Computed values

formula & space group & system & theory & remark & highest zone-center phonon [cm⁻¹] & experimental value \\
\hline
KLiPtF6 & P312 & - & PBEsol & without LO-TO splitting & 583 & - \\
ordered Mg$_{0.5}$Cd$_{0.5}$Te & P-4m2 & - & r2SCAN & without LO-TO splitting & 257 & - \\
Co2Si & Fm-3m & - & PBEsol & without LO-TO splitting & 433 & - \\
Zr$_{2}$PdAu$_{3}$ & P4mm & - & PBEsol & without LO-TO splitting & 214 & - \\
Ti3Sn2S5Se5 & P3m1 & at 2 GPa & rVV10 & without LO-TO splitting & 335 & - \\
SbNbO4 & Cmc21 & -1.6% biaxial strain in the (001) plane & r2SCAN & without LO-TO splitting & 900 & - \\
9R-BaRuO$_{3}$ & - & [1-100], [11-20] shear strain component = +3.6% & r2SCAN & without LO-TO splitting & 661 & unstrained BaRuO3 (9-layer polytype, R-3m): highest zone-centre phonon = 625 cm⁻¹ (single crystal, 300 K, Raman scattering) \\
Cs$_{2}$AuI & Cmcm & - & PBEsol & without LO-TO splitting & 83 & - \\
SrCaAsI & R3m & - & PBEsol & without LO-TO splitting & 201 & - \\
NbCoSn & F-43m & - & r2SCAN & without LO-TO splitting & 255 & - \\
Ca2N2H & C2/c & - & PBEsol & without LO-TO splitting & 1301 & - \\
B$_{5}$Bi$_{2}$As$_{2}$Sb & R3m & (0001) in-plane biaxial strain of +1% & PBEsol & without LO-TO splitting & 659 & - \\
Sc2AlF9 & P-3m1 & -2.4% biaxial strain in the (0001) plane, other dimensions held & r2SCAN & without LO-TO splitting & 758 & - \\
CdIn$_{2}$Se$_{4}$ & I-42m & - & r2SCAN & without LO-TO splitting & 213 & - \\
SnGe7C4 & P3m1 & - & PET-MAD-S 1.6 (machine-learned potential) & without LO-TO splitting & 706 & - \\
AuAlS$_{2}$ & P2/c & uniaxially strained by +2.25% along [001], zero transverse strain & r2SCAN & without LO-TO splitting & 428 & - \\
MgSiSb$_{2}$ & Pna2$_{1}$ & - & r2SCAN & without LO-TO splitting & 348 & - \\
CsMgBeF$_{5}$ & P1 & - & HSE06 & without LO-TO splitting & 938 & - \\
2H-TaS$_{2}$ & P6$_{3}$/mmc & (0001) in-plane biaxial strain of -1.5% & r2SCAN+D3(BJ) & without LO-TO splitting & 411 & unstrained TaS2 (2H, P63/mmc): highest zone-centre phonon = 404 cm⁻¹ (single crystal, 300 K, Raman spectroscopy) \\
MoPd & Pmma & - & PBEsol & without LO-TO splitting & 220 & - \\
Pd$_{2}$AuAl & P4/mmm & - & HSE06 & without LO-TO splitting & 317 & - \\
wurtzite GaAs & P63mc & +2.25% shear strain between [0001] and [11-20] & PBEsol & without LO-TO splitting & 264 & GaAs (P63mc): highest zone-centre phonon = 267 cm⁻¹ (nanostructure, Raman scattering at room temperature) \\
CdTiWO$_{6}$ & P312 & - & PET-OMAD-S+D3(BJ) (machine-learned potential) & without LO-TO splitting & 785 & - \\
Mg$_{3}$N$_{2}$ & R-3c & - & r2SCAN & without LO-TO splitting & 565 & - \\